DFT results

With DFT (r2SCAN), we obtain for monoclinic Fe3Ni4As4 (space group #12) a net magnetization of 0.00 μ_B/atom.

Calculations on rhombohedral Co2As3S3 (space group #146) with DFT (r2SCAN) yield a net magnetization of 0.00 μ_B/atom.

With DFT (r2SCAN), we obtain for rhombohedral FeRh3PdAl3 (space group #166) a net magnetization of 0.00 μ_B/atom.

Calculations on Lu2GaAlO6 (space group P21/c) with hybrid DFT (HSE06) yield a net magnetization of 0.00 μ_B/atom.

With DFT (r2SCAN), we obtain for tetragonal SrFe2As2 (space group #139) a net magnetization of 0.00 μ_B/atom.

With r²SCAN+rVV10, we obtain for rhombohedral TlYCdTe3 (space group #160) a net magnetization of 0.00 μ_B/atom.

Calculations on monoclinic Nb8MoSe (space group #12) with r²SCAN+rVV10 yield a net magnetization of 0.00 μ_B/atom.

Calculations on cubic Li3AlF6 (space group #225) with PBE0 yield a net magnetization of 0.00 μ_B/atom.

With DFT (r2SCAN), we obtain for ZrWCo4Ga2 (space group R-3m) a net magnetization of 0.50 μ_B/atom.

Calculations on ilmenite-type MnSnO3 (space group R-3) with r²SCAN+U+rVV10 yield a net magnetization of 0.00 μ_B/atom.

With r²SCAN+rVV10, we obtain for monoclinic BaSrAl8Te14 (space group #5) a net magnetization of 0.00 μ_B/atom.

Calculations on cubic Ba2NiOsO6 (space group #225) with DFT (r2SCAN) yield a net magnetization of 0.40 μ_B/atom. In the lab, Ba2NiOsO6 (P-3m1) shows a saturation moment per atom of 0.071 μB (powder, 5 K, SQUID isothermal magnetization).

Calculations on tetragonal Li4Pt2PbSi (space group #115) with DFT (r2SCAN) yield a net magnetization of 0.00 μ_B/atom.

With r²SCAN+rVV10, we obtain for trigonal Si2B11O10S7 (space group #143) a net magnetization of 0.00 μ_B/atom.

With DFT (r2SCAN), we obtain for orthorhombic BiReO4 (space group #63) a net magnetization of 0.00 μ_B/atom.

Calculations on monoclinic K3TiCl6 (space group #14) with r²SCAN+U+rVV10 (remark: the magnetic order is undecided) yield a net magnetization of 0.10 μ_B/atom.